First-principles data

crystal & symmetry & system & functional & incompressibility [GPa] & measured \\
\hline
potarite (PdHg) & - & - & SevenNet-0 (machine-learned potential) & 110 & - \\
BeZnS2 & P-4m2 & - & PET-OMat-S (machine-learned potential) & 80 & - \\
Ti3Al & P63/mmc, no. 194 & under 4.5 GPa pressure & PET-OMAD-S (machine-learned potential) & 141 & Ti3Al (P63/mmc) at ambient pressure: bulk modulus = 113 GPa \\
WSiAs & P4/nmm & - & DFT-PBEsol & 187 & - \\
HfZrCN & P4/mmm, no. 123 & - & DFT-PBEsol & 261 & - \\
Al4As3P & P-43m & - & PET-OMAD-S (machine-learned potential) & 71 & - \\
otavite (CdCO3) & - & - & DFT-PBEsol & 103 & bulk modulus = 97 GPa (calcite structure, powder, 300 K, high-pressure energy-dispersive XRD) \\
rutile SnO2 & P42/mnm & -0.5% biaxial strain in the (001) plane & DFT-PBEsol & 199 & unstrained SnO2 (P42/mnm): bulk modulus = 212.3 GPa (single crystal, 298 K, ultrasonic pulse superposition) \\